DFT results

hybrid DFT (HSE06) predicts that wurtz-kesterite SnZnLi2S4 has a lattice constant a of 6.398 Å, a lattice constant b of 6.749 Å, a lattice constant c of 10.22 Å and a β of the conventional cell of 128.7 °.

DFT (r2SCAN) gives an Al_Zn center (site 2 of 6) in magnesium zinc oxide (MgZn6O7) (space group R3m) (16.7% Al-doped) a lattice constant a of 3.183 Å, a lattice constant c of 57.93 Å, a mean distance from the doped site to its 4 nearest neighbours of 1.844 Å and a change in volume per atom of 2.539 %.

DFT (r2SCAN) gives Mn4AlGe (space group Pmc21) a lattice constant a of 3.933 Å, a lattice constant b of 7.946 Å and a lattice constant c of 5.339 Å.

DFT (r2SCAN) predicts that I substituting for Te (site 1 of 2) in Ag2In2SeTe3 (space group C2) (1 in 12) has a lattice constant a of 14.16 Å, a lattice constant b of 6.465 Å, a lattice constant c of 6.444 Å, a mean distance from the doped site to its 4 nearest neighbours of 3.064 Å and a change in volume per atom of 1.688 %.

hybrid DFT (HSE06) predicts that zinc gallium sulfide (ZnGa2S4) (space group P-42m) has a lattice constant a of 5.202 Å and a lattice constant c of 5.431 Å.

As measured, NbIr3 (Pm-3m) has a = 3.893 Å (diffraction). DFT (r2SCAN) gives NbIr3 (space group Pm-3m) a lattice constant a of 3.904 Å.

DFT (r2SCAN) predicts that scandium palladium aluminum silicide (Sc3PdAl3Si2) (space group P31m) has a lattice constant a of 6.612 Å and a lattice constant c of 4.056 Å.

DFT (r2SCAN) predicts that As substituting for P in Ga2PSb (space group I-42d) (1 in 10) has a lattice constant a of 5.805 Å, a lattice constant c of 11.52 Å, a mean distance from the doped site to its 4 nearest neighbours of 2.459 Å and a change in volume per atom of 0.608 %.